First-principles data

* MnNiAc₂O₆ (Fm-3m, no. 225): PBE+U largest site-resolved magnetic moment 2.83 μ_B, magnetic polarization J 0.47 T, magnetic energy difference ΔE = E_other − E_FM (lowest-energy other order) 48 meV per magnetic atom
* ZrCr2H2 (I-4), no spin: DFT (PBE) theoretical band gap E_g 0.00 eV
* aluminum vanadate (I-4, no. 82), temperature: 1200: PET-MAD, by classical dynamics at 300 K linear thermal expansivity at 300 K by molecular dynamics using a universal machine-learned force field -9.2 ×10⁻⁶ K⁻¹
* Be₃Li₂KP₃ (P6₃/mmc, no. 194), compare: mixture: DFT-LDA theoretical LDA band gap 1.21 eV
* N₂H₈S₂O₅ (P1, no. 1), ISPIN = 1: r2SCAN+D4 V/N 9.6 Å³/atom [observed: N2H8S2O5 (Pnma): volume = 9.61 Å³/atom (diffraction)]
* Mn₄La₃CaO₁₂ (Pm, no. 6): DFT (r2SCAN) magnetic moment per atom 0.75 Bohr magnetons per atom [observed: La0.75Ca0.25MnO3 (alloy, orthorhombic, Pnma): saturation moment per atom = 0.626 μB]
* NbCu₂KSe₄ (Ama2, no. 40): r2SCAN+rVV10 theoretical direct gap E_g^dir 1.62 eV
* CrMnCl₄ (Fdd2, no. 43): r2SCAN+U+rVV10 crystallographic density D_x 3.12 g cm⁻³, formation energy ΔE_cp relative to the most competing phases 18 meV atom⁻¹